GdTlS2 in R-3m, #166; r²SCAN; C44: 26.85 GPa; max. atomic spin moment m_s: 6.766 μB; Hill-averaged Poisson ratio: 0.258; longitudinal wave velocity of the polycrystalline aggregate: 3.571 km/s; aggregate shear-wave velocity V_S: 2.038 km/s; θ_D from elastic constants: 225.5 K
MoIrNi in P21/m, -1.5% biaxial strain in the (001) plane; DFT-LDA; near-Fermi-level density of states (DOS, window half-width ≈ 0.2 eV): 0.742 states/eV per atom
Sn4Zn4Te3Se5 in Cm; HSE (remark: doubtful: it includes the strain energy of another functional's geometry); formation enthalpy: -0.43 eV/atom
AlB2-type NbB2 in P6/mmm; r²SCAN; volume per atom: 9.2 Å^3/atom
Sn6H12N3OP in R3m, #160; DFT-LDA (remark: doubtful: it includes the strain energy of another functional's geometry); formation enthalpy: 0.09 eV/atom
TaGe2 (tantalum digermanide) in I4/mmm, #139; HISS; volume per atom: 15.8 Å^3/atom; vs measured: TaGe2 (P6222): volume = 15.79 Å³/atom (diffraction)
Zr2W2N3 in C2/m, #12, -0.8% uniaxial deformation along [100]; r²SCAN; cell length a: 10.71 Å; b: 3.095 Å; c-axis length: 5.487 Å; mass per unit volume: 11.39 g/cc; avg. NN distance r_NN: 2.175 Å; d_min(W–first shell): 2.129 Å
Sn3GeTe4 in P2/c, #13; HSE; calculated minimum direct energy gap: 0.456 eV; median optical transition energy E_med: 1.743 eV
CsTiS2 in R3m, #160; PBEsol+SOC; net magnetic moment μ: 0.23 Bohr magnetons per atom
Al2NP in R3m, #160; AK13 (remark: doubtful); mean electronic dielectric constant ε_∞: 6.115; zero-frequency electronic refractive index (directional average): 2.473
Ag7Zn3 in C2/m, #12; PET-OMat-S (machine-learned potential); formation enthalpy: -0.02 eV/atom
Pt5Au in Cmmm, #65; r²SCAN; near-Fermi-level density of states (DOS, window half-width ≈ 0.2 eV): 1.304 states/eV per atom
In2AlN3 in P3m1, #156, +0.5% uniaxial deformation along [0001]; DFT-LDA; volume per atom: 13.6 Å^3/atom
HfSn4S8Se2 in C2/m, #12, under biaxial strain of -3% in the (001) plane; r2SCAN+D3(BJ); distance from selenium to the furthest atom in its first coordination sphere: 2.682 Å; ε_⊥ (normal to the (001) plane): 3.307 %
CrV3P4 in Pm, #6; HISS; near-Fermi-level density of states (DOS, window half-width ≈ 0.2 eV): 0.354 states/eV per atom
Hf2Al in I4/mmm, #139; HSE; B_0: 118 GPa
CdMg7S6Se2 in P3m1, #156, under biaxial strain of +3% in the (0001) plane; MS0; hole conductivity effective mass (directional harmonic mean): 0.762 m0
Hf2TaTe6 in C2/m, #12; optB88-vdW; formation enthalpy: -0.63 eV/atom
C30H18 in C2/c, #15; r2SCAN+D3(BJ); effective mass of electrons: 1.20 m0
A15 Mo3Pt in Pm-3n, at 10 GPa; AM05; volume per atom: 14.7 Å^3/atom; vs measured: Mo3Pt (Pm-3n) at ambient pressure: volume = 15.50 Å³/atom (diffraction)
Ti5Au in P4/mmm, #123; PET-OMat-S (machine-learned potential); B_0: 105 GPa
ScAl3N4 in R3m, #160, under biaxial strain of -0.75% in the (11-20) plane; GGA-PBEsol; volume per atom: 11.3 Å^3/atom
Na2TiN2 in P-3m1, #164; RPA@r2SCAN; formation enthalpy: -0.62 eV/atom
CsBrF2 in P63/mmc, #194; GGA-PBEsol; static relative permittivity: 5.6
In2GaPBi2 in I-4m2, #119, sheared by +1.2% between the [001] and [110] axes; SCAN; calculated band gap: 0.00 eV
CaCu2ZrS4 in I222, #23, at p = 3 GPa; GGA-PBEsol; volume per atom: 18.5 Å^3/atom
CsRbCd2SbP in P-3m1, #164; PET-OMat-S (machine-learned potential) (remark: without LO-TO splitting); top zone-centre optical mode: 182 cm-1
Zn4Sn2SeTe5 in P3m1, #156; MACE-MPA-0 (machine-learned potential); softest optical mode frequency at q = 0 (negative if unstable): -35.54 cm-1
Mn4CoPd15 in P4/mmm, #123; MACE-MPA-0 (machine-learned potential); formation enthalpy: -0.19 eV/atom
Nb2WCo5Ni4 in Pmm2, #25; v2-sregTM; near-Fermi-level density of states (DOS, window half-width ≈ 0.4 eV): 0.572 states/eV per atom; electron spin polarization in an energy window around E_F: -12.25 %
HgF (mercurous fluoride) in P63mc, #186; DFT-LDA (remark: doubtful: it includes the strain energy of another functional's geometry); formation enthalpy: -1.03 eV/atom; vs measured: Hg2F2 (I4/mmm): formation enthalpy = -485 kJ/mol (298 K)
MgCrF5 in C2/c; HSE; calculated band gap: 4.78 eV